Bi4Te3S3 (space group R3m), start: r²SCAN by G0W0@r2SCAN -> least direct gap by G0W0 from r2SCAN 0.78 eV, excess of the least direct gap over the band gap by G0W0 from r2SCAN 0.00 eV [measured: Bi2Te1.5S1.5 (alloy, R-3m): band gap 0.2 eV (ARPES at 10-80 K)]
wurtzite-derived MgGeN2, start: r²SCAN by G0W0@r2SCAN -> least direct gap by G0W0 from r2SCAN 4.67 eV, excess of the least direct gap over the band gap by G0W0 from r2SCAN 0.00 eV [measured: MgGeN2 (Pna21): band gap 4.28 eV (film, optical transmittance)]
Cd4TeSe3 (space group I-42m), start: r²SCAN by G0W0@r2SCAN -> least direct gap by G0W0 from r2SCAN 1.62 eV, excess of the least direct gap over the band gap by G0W0 from r2SCAN 0.00 eV
PbBe2GeP4 (space group I-4), start: r²SCAN by G0W0@r2SCAN -> least direct gap by G0W0 from r2SCAN 1.39 eV, excess of the least direct gap over the band gap by G0W0 from r2SCAN 0.50 eV
CaNb2O4 (space group Pbcm), start: r²SCAN by G0W0@r2SCAN -> least direct gap by G0W0 from r2SCAN 2.38 eV, excess of the least direct gap over the band gap by G0W0 from r2SCAN 0.28 eV
Mg2SeS (space group P-4m2), start: r²SCAN by G0W0@r2SCAN -> least direct gap by G0W0 from r2SCAN 4.88 eV, excess of the least direct gap over the band gap by G0W0 from r2SCAN 0.00 eV
brownmillerite Sr2In2O5 (space group Ima2), start: r²SCAN by G0W0@r2SCAN -> least direct gap by G0W0 from r2SCAN 2.90 eV, excess of the least direct gap over the band gap by G0W0 from r2SCAN 0.00 eV
Sc15BiSr16O40 (space group Cm), start: r²SCAN by G0W0@r2SCAN -> least direct gap by G0W0 from r2SCAN 5.02 eV, excess of the least direct gap over the band gap by G0W0 from r2SCAN 0.01 eV